{"compound": "W3MoO12", "space_group": "P4/mmm", "system": "+1% isotropic strain within the (110) plane", "method": "HSE06@PBE", "computed min. direct gap [eV]": 1.879}
{"compound": "InLiO", "space_group": "P4/mmm", "method": "PBEsol+U", "computed energy gap [eV]": 0.00}
{"compound": "h-boron nitride", "system": "uniaxially strained by +1.5% along [1-100]", "method": "optB88-vdW", "computed min. direct gap [eV]": 3.546, "observed": "BN (hexagonal layered, P63/mmc): smallest direct gap = 6.36 eV (film, 300 K, photocurrent excitation spectroscopy)"}
{"compound": "HgZnSTe", "space_group": "R3m", "system": "at 8 GPa", "method": "DFT-LDA", "atomic volume [A^3/atom]": 23.2}